DFT results

## TiNbCN [I41md, #109]
SevenNet-0 (machine-learned potential) results
bulk modulus B: 276 GPa

## Sc4Co5RhSn4 [Pm, #6]
PET-OMat-S (machine-learned potential) results
bulk modulus B: 120 GPa

## SrPtGa3 [I4mm, #107]
DFT (PBEsol) results
bulk modulus B: 78 GPa

## AuAlSeS [Cm, #8]
hybrid DFT (HSE06) results
bulk modulus B: 76 GPa

## Mn3FeB4 [Pm]
MACE-MPA-0 (machine-learned potential) results
bulk modulus B: 219 GPa

## Zr2Pd2Au [Cmcm]
EAM (force field) results
bulk modulus B: 148 GPa

## ScIn2N3 [P3m1]
DFT (PBEsol) results
bulk modulus B: 140 GPa

## Sr4Pd2LiCuAs4 [Imm2, #44]
PET-OMat-S (machine-learned potential) results
bulk modulus B: 54 GPa

## AlIn2GaN4 [I-4, #82]
MACE-MPA-0 (machine-learned potential) results
bulk modulus B: 137 GPa

## Cs2ZrCl4Br2 [C2/m, #12]
DFT (PBEsol) results
bulk modulus B: 12 GPa

## Y3RhAgPdGa3 [P-6, #174]
MACE-MPA-0 (machine-learned potential) results
bulk modulus B: 82 GPa

## NiAg2Zn5 [I4/mmm]
MACE-MPA-0 (machine-learned potential) results
remark: doubtful: it relaxed to a cell whose proportions differ from the given one's by over 8%
bulk modulus B: 92 GPa

## stannite Cu2ZnSnS4
DFT (r2SCAN) results
bulk modulus B: 77 GPa
measured: Cu2ZnSnS4 (ordered kesterite, I-4): bulk modulus 74 GPa (300 K, high-pressure powder XRD)

## PdAgSn4 [P4/mmm, #123]
PET-MAD-S 1.6 (machine-learned potential) results
bulk modulus B: 65 GPa

## Mg3Y3PdCuGa [P-6, #174]
MACE-MPA-0 (machine-learned potential) results
bulk modulus B: 61 GPa

## V7Co [I4/mmm, #139]
MEAM (force field) results
bulk modulus B: 159 GPa